First-principles data

crystal & symmetry & system & theory & remark & result & observed \\
\hline
La1 Rh1 Si3 & I4mm, no. 107 & [100]–[001] shear strain: +2.4% & r²SCAN & - & DOS within ~0.2 eV of E$_F$ 0.335 states/eV per atom; strain-induced change in total energy 2.275 meV atom⁻¹; shearing stress (τ) 1.703 GPa & - \\
Mo2 Ta1 W2 & C2/m, no. 12 & under biaxial strain of +0.8% in the (001) plane & GGA-PBEsol & - & DOS within ~0.2 eV of E$_F$ 0.438 states/eV per atom; strain-induced change in total energy 2.723 meV atom⁻¹; mean in-plane normal stress in the tension-positive convention 3.500 GPa & - \\
Ba1 Se2 Ta1 & P-6m2, no. 187 & - & r²SCAN & - & DOS within ~0.2 eV of E$_F$ 0.435 states/eV per atom; mean carrier speed at the Fermi energy 5.170 10⁵ m/s & - \\
Co1 Ni3 Pb3 Si1 & Pm, no. 6 & - & r²SCAN & - & DOS within ~0.2 eV of E$_F$ 0.465 states/eV per atom & - \\
SbAgSn2Bi2 & P-6m2 & - & SCAN & doubtful: the k-mesh, or the interpolation on it, may be too coarse & DOS within ~0.2 eV of E$_F$ 0.464 states/eV per atom & - \\
cobalt aluminide & Cm, no. 8 & - & GGA-PBE & - & DOS within ~0.2 eV of E$_F$ 0.827 states/eV per atom; spin polarisation near the Fermi level -24.39 %; largest atomic spin magnetic moment 0.553 Bohr magnetons & - \\
Ir4 Sc1 Sr1 & F-43m, no. 216 & under biaxial strain of +4.5% in the (001) plane & GGA-PBE & - & DOS within ~0.2 eV of E$_F$ 0.778 states/eV per atom & - \\
Ga6 W1 Zr1 & C2/m, no. 12 & under biaxial strain of -2% in the (010) plane & GGA-PBE & - & DOS within ~0.2 eV of E$_F$ 0.409 states/eV per atom; strain-induced change in total energy 9.164 meV atom⁻¹; mean in-plane normal stress in the tension-positive convention -4.377 GPa & - \\
C1 Hf2 Si1 & R-3m, no. 166 & under biaxial strain of -1% in the (0001) plane & GGA-PBE & doubtful: the k-mesh, or the interpolation on it, may be too coarse & DOS within ~0.2 eV of E$_F$ 0.352 states/eV per atom; mean carrier speed at the Fermi energy 5.781 10⁵ m/s & - \\
Al1 Ba2 Os1 Se6 & Fm-3m, no. 225 & - & TPSS & - & DOS within ~0.2 eV of E$_F$ 1.032 states/eV per atom & - \\
Mn1 Ru3 & P6$_3$/mmc, no. 194 & - & GGA-PBE & - & DOS within ~0.2 eV of E$_F$ 0.932 states/eV per atom & - \\
B1 yttrium monosulfide & - & at p = 2 GPa & GGA-PBE & - & DOS within ~0.2 eV of E$_F$ 0.449 states/eV per atom; mean carrier speed at the Fermi energy 8.824 10⁵ m/s; direction-averaged Drude plasma frequency 7.044 eV; ρ × λ (directional average) 9.668 10⁻¹⁶ Ω m² & - \\
W2MoGeSi5 & Cm & - & DFT-LDA & doubtful & DOS within ~0.2 eV of E$_F$ 0.108 states/eV per atom & - \\
Al1 C1 Hf1 W1 & P-6m2, no. 187 & at p = 4 GPa & GGA-PBE & - & DOS within ~0.2 eV of E$_F$ 0.530 states/eV per atom & - \\
Si4 Ti3 W1 & Pmm2, no. 25 & at p = 8 GPa & r²SCAN & - & DOS within ~0.2 eV of E$_F$ 0.415 states/eV per atom & - \\
C2 I2 La1 Y1 & Cm, no. 8 & under biaxial strain of +3.6% in the (001) plane & SCAN & - & DOS within ~0.2 eV of E$_F$ 0.312 states/eV per atom & - \\
Al1 Mg1 & P4/mmm, no. 123 & - & PBEsol+SOC & - & DOS within ~0.2 eV of E$_F$ 0.404 states/eV per atom; mean carrier speed at the Fermi energy 11.66 10⁵ m/s & - \\
beta-manganese dioxide & P4$_2$/mnm, no. 136 & under uniaxial strain of -1% in the [001] direction & revPBE & - & DOS within ~0.2 eV of E$_F$ 0.197 states/eV per atom; largest atomic spin magnetic moment 2.400 Bohr magnetons & unstrained MnO2 (rutile, P42/mnm): ordered moment 2.34 μB (for Mn, neutron scattering) \\
Ge1 La1 Sc1 & I4/mmm, no. 139 & - & r²SCAN & - & DOS within ~0.2 eV of E$_F$ 1.185 states/eV per atom & - \\
Al4 Ni3 Pt1 & R3, no. 146 & at the lattice parameters of PtNi$_3$Ga$_4$ & GGA-PBE & - & DOS within ~0.2 eV of E$_F$ 0.287 states/eV per atom & - \\
Co1 Ru4 & R-3m, no. 166 & under biaxial strain of -2.4% in the (0001) plane & GGA-PBE & - & DOS within ~0.2 eV of E$_F$ 1.222 states/eV per atom; spin polarisation near the Fermi level -5.29 %; largest atomic spin magnetic moment 1.327 Bohr magnetons; strain-induced change in total energy 34.14 meV atom⁻¹; mean in-plane normal stress in the tension-positive convention -18.06 GPa & - \\
Re1 S1 Se1 & P6$_3$mc, no. 186 & - & DFT-LDA & - & DOS within ~0.2 eV of E$_F$ 0.718 states/eV per atom & - \\
Ba1 Hg3 & Pm-3m, no. 221 & - & r²SCAN & - & DOS within ~0.2 eV of E$_F$ 0.854 states/eV per atom & - \\
Ta & Im-3m & - & GGA-PBEsol & - & DOS within ~0.2 eV of E$_F$ 1.304 states/eV per atom; mean carrier speed at the Fermi energy 6.139 10⁵ m/s; G$_H$ 66.89 GPa; VRH-averaged elastic modulus E 181.3 GPa; elastic constant C$_{11}$ 284.2 GPa; elastic constant C$_{12}$ 171.5 GPa & shear modulus 69.3 GPa (300 K, Hill average of single-crystal elastic constants), Young's modulus 186 GPa (bulk), C11 260.2 GPa (bcc, 298 K), C12 161 GPa (bcc) \\